DFT results

Calculations on Te2Se (R3m) (at 0.5 GPa) with M06-SX yield a calculated energy gap of 0.96 eV. With HSE06, we obtain for ilmenite-type lithium niobate a calculated energy gap of 5.61 eV. In experiments on LiNbO3 (phase not stated), the band gap is 4.19 eV (6 K, indirect, optical absorption). Calculations on AlAsInP (Cm) with HSE06 yield a calculated energy gap of 1.92 eV. With HSE06, we obtain for spinel-type lithium molybdate a calculated energy gap of 5.62 eV. With LDA, we obtain for PuTl3 (Pm-3m) (+4.5% biaxial strain in the (111) plane) a calculated energy gap of 0.00 eV. Calculations on GaHf<sub>2</sub>O<sub>6</sub>Rb (P4/mmm) (pressure: 2.5 GPa) with HSE06@PBE yield a calculated energy gap of 3.35 eV. With WC, we obtain for CoNiSc<sub>2</sub>Zn<sub>2</sub> (C2/m) a calculated energy gap of 0.00 eV. Calculations on AgAu<sub>2</sub>Cu<sub>2</sub>In<sub>2</sub> (C2/m) with PBEsol yield a calculated energy gap of 0.00 eV. With PBEsol, we obtain for CSnTi<sub>2</sub> MAX phase (P6<sub>3</sub>/mmc) a calculated energy gap of 0.00 eV. Calculations on Ag<sub>2</sub>Cl<sub>4</sub>Zn (Aem2) with HSE06 yield a calculated energy gap of 3.16 eV. With LDA, we obtain for PbTi3O7 (P21/m) (-3% uniaxial strain along [010]) a calculated energy gap of 1.94 eV. Calculations on Ba<sub>8</sub>GeP<sub>8</sub>Sn<sub>3</sub> (P1) (-0.8% (001) biaxial strain) with r2SCAN yield a calculated energy gap of 0.59 eV. With PBEsol, we obtain for LuNiPt<sub>2</sub> (P4/mmm) a calculated energy gap of 0.00 eV. With evGW0@r2SCAN, we obtain for AgAuCl4 (C2/m) (+1.5% uniaxial strain along [001]) a calculated energy gap of 3.13 eV. Calculations on AgAlCd<sub>2</sub>Se<sub>4</sub> (Amm2) with HSE06 yield a calculated energy gap of 0.29 eV. With HSE06, we obtain for C15 Fe<sub>2</sub>La (Fd-3m) a calculated energy gap of 0.00 eV. With vdW-DF-C09, we obtain for Al<sub>5</sub>Fe<sub>6</sub>Ga (Cmmm) (without spin polarization) a calculated energy gap of 0.00 eV. With rMS-RPBEl, we obtain for CFe<sub>2</sub>NiZn (P4/mmm) (uud state) a calculated energy gap of 0.00 eV. Calculations on CsGaTe<sub>2</sub> (Ama2) with MN12-SX yield a calculated energy gap of 1.97 eV. With PBEsol+DMFT, we obtain for NaNbS<sub>2</sub> (P-6m2) a calculated energy gap of 0.71 eV. Calculations on NiPdPtSi<sub>2</sub> (Pmc2<sub>1</sub>) (-1.2% (100) biaxial strain) with HSE12s+SOC yield a calculated energy gap of 0.00 eV. Calculations on N<sub>2</sub>OZr<sub>2</sub> (I4/mmm) (+2% (100) biaxial strain) with DSH yield a calculated energy gap of 3.49 eV. Calculations on lead metatantalate (PbTa<sub>2</sub>O<sub>6</sub>) (P-31m) with r2SCAN0 yield a calculated energy gap of 4.99 eV. Calculations on In2Ga2BAs5 (Cm) (-2% uniaxial strain along [100]) with OFR2 yield a calculated energy gap of 0.29 eV. Calculations on CrTa<sub>2</sub> (I4/mmm) ([110] axis strained uniaxially by +1%) with SCAN yield a calculated energy gap of 0.00 eV. With HSE06, we obtain for Pb<sub>7</sub>S<sub>3</sub>Se<sub>3</sub>Te (R3m) a calculated energy gap of 0.82 eV. Calculations on Ge<sub>2</sub>SSe (Pmn2<sub>1</sub>) with HSE06@PBE yield a calculated energy gap of 1.47 eV. When Ge2SSe (alloy, Pnma) is measured, the band gap is 1.38 eV (polarised absorption and photoreflectance). Calculations on HgMgS<sub>2</sub> (P3m1) with HSE06 yield a calculated energy gap of 1.73 eV. Calculations on K<sub>2</sub>O<sub>2</sub>Pd (Cmc2<sub>1</sub>) with HSE06 yield a calculated energy gap of 3.29 eV. With HSE06, we obtain for Ag<sub>6</sub>TiY<sub>2</sub> (P6/mmm) a calculated energy gap of 0.00 eV. Calculations on O<sub>16</sub>SeSr<sub>2</sub>TeV<sub>4</sub> (C2/m) (pressure: 1.5 GPa) with HSE06 yield a calculated energy gap of 2.34 eV. Calculations on I<sub>8</sub>Pd<sub>4</sub>SeTe<sub>3</sub> (Cm) with SOGGA11-X yield a calculated energy gap of 1.52 eV.